{"compound": "Ca12Al14O33", "space_group": "I-4, tetragonal", "system": "r2SCAN-optimized structure", "method": "r2SCANh", "calculated minimum direct energy gap [eV]": 2.96, "observed": "Ca12Al14O33 (I-43d): band gap 6.5 eV (undoped insulator, to cage conduction band)"}
{"compound": "half-Heusler TiPtSn", "method": "B3LYP", "calculated minimum direct energy gap [eV]": 2.50}
{"compound": "BaHgS2", "space_group": "Pmc21, orthorhombic", "system": "after r2SCAN+rVV10 structural relaxation", "method": "DD-RSH-CAM with spin-orbit coupling", "calculated minimum direct energy gap [eV]": 2.46}
{"compound": "defect chalcopyrite HgGa2Se4", "space_group": "I-4, tetragonal", "system": "after r2SCAN+rVV10 structural relaxation", "method": "DD-RSH-CAM with spin-orbit coupling", "calculated minimum direct energy gap [eV]": 2.11, "observed": "smallest direct gap 1.95 eV (thiogallate, 300 K, optical)"}
{"compound": "Pb3(B3O7)(NO3)", "space_group": "Pnma", "method": "revTPSS", "calculated minimum direct energy gap [eV]": 3.24}
{"compound": "Cs5P5Se12", "space_group": "P-4, tetragonal", "system": "after r2SCAN+rVV10 structural relaxation", "method": "hybrid DFT (HSE06)", "calculated minimum direct energy gap [eV]": 2.40, "observed": "optical gap 2.17 eV (approximate absorption edge)"}
{"compound": "Pb5S2I6", "space_group": "C2/m, monoclinic", "method": "HSE06, corrected for spin-orbit coupling", "calculated minimum direct energy gap [eV]": 2.10, "observed": "optical gap 2.0 eV (single crystal, 298 K, approximate value, reflectance)"}
{"compound": "IrSe2", "space_group": "Pnma", "system": "on the r2SCAN structure", "method": "hybrid DFT (HSE06)", "calculated minimum direct energy gap [eV]": 1.01}
{"compound": "Li(H2SeO3)(HSeO3)", "space_group": "Pc, monoclinic", "system": "r2SCAN-optimized structure", "method": "G0W0@r2SCAN, plus r2SCAN's shift by spin-orbit coupling", "calculated minimum direct energy gap [eV]": 7.34, "observed": "optical gap 4.9 eV (single crystal, 293 K, optical absorption edge)"}
{"compound": "ilmenite FeTiO3", "system": "based on the r²SCAN + U crystal structure", "method": "LAK", "calculated minimum direct energy gap [eV]": 0.72}
{"compound": "orpiment (As2S3)", "system": "after r2SCAN+rVV10 structural relaxation", "method": "mBJ", "calculated minimum direct energy gap [eV]": 2.65, "observed": "As2S3 (phase not stated): smallest direct gap 2.8 eV (single crystal, absorption)"}
{"compound": "Tl3VS4", "space_group": "I-43m, cubic", "system": "after r2SCAN+rVV10 structural relaxation", "method": "G0W0@HSE06", "calculated minimum direct energy gap [eV]": 2.98, "observed": "optical gap 1.8 eV (optical transmittance edge)"}
{"compound": "orthorhombic Ag2CrO4", "system": "r2SCAN-optimized structure", "method": "G0W0@r2SCAN", "calculated minimum direct energy gap [eV]": 2.37}
{"compound": "Pb2VO2(SeO3)2Cl", "space_group": "P21", "method": "hybrid DFT (HSE06)", "calculated minimum direct energy gap [eV]": 2.87}
{"compound": "K2Mn(SO4)2·2H2O", "space_group": "P-1, triclinic", "method": "RPBE", "remark": "it relaxed far from the starting structure", "calculated minimum direct energy gap [eV]": 3.07}
{"compound": "RbCuZrSe3", "space_group": "Cmcm", "system": "on the r2SCAN+rVV10 structure", "method": "hybrid DFT (HSE06)", "calculated minimum direct energy gap [eV]": 1.00, "observed": "band gap 0.95 eV (diffuse reflectance)"}
{"compound": "wurtzite CdS", "space_group": "P63mc", "method": "revTPSS", "calculated minimum direct energy gap [eV]": 1.30, "observed": "band gap 2.42 eV"}
{"compound": "D-type Er2S3", "method": "r2SCANh", "remark": "4f levels left out", "calculated minimum direct energy gap [eV]": 2.37, "observed": "band gap 2.58 eV (monoclinic, single crystal)"}
{"compound": "defect chalcopyrite HgIn2Se4", "system": "after r2SCAN+rVV10 structural relaxation", "method": "CAM-B3LYP", "calculated minimum direct energy gap [eV]": 3.76, "observed": "band gap 1.45 eV"}
{"compound": "Pb2(VO)3(SeO3)5", "space_group": "Pnma", "method": "r2SCAN+U", "calculated minimum direct energy gap [eV]": 2.36}
{"compound": "YMnO3", "space_group": "P63cm", "method": "LAK", "calculated minimum direct energy gap [eV]": 1.13, "observed": "optical gap 1.28 eV (hexagonal, single crystal, 298 K, absorption edge)"}
{"compound": "Ta2NiS5", "space_group": "Cmcm, orthorhombic", "method": "r2SCAN0", "calculated minimum direct energy gap [eV]": 1.39, "observed": "band gap 0.3 eV (single crystal, 15 K, electronic Raman scattering)"}
{"compound": "IrS2", "space_group": "Pnma, orthorhombic", "method": "HSE06+D3", "calculated minimum direct energy gap [eV]": 1.49, "observed": "optical gap 0.9 eV (298 K)"}
{"compound": "Sb5O7I", "space_group": "P21/c, monoclinic", "method": "r2SCAN+D4", "calculated minimum direct energy gap [eV]": 3.04, "observed": "optical gap 3.3 eV (2MC, single crystal, 298 K, optical absorption edge)"}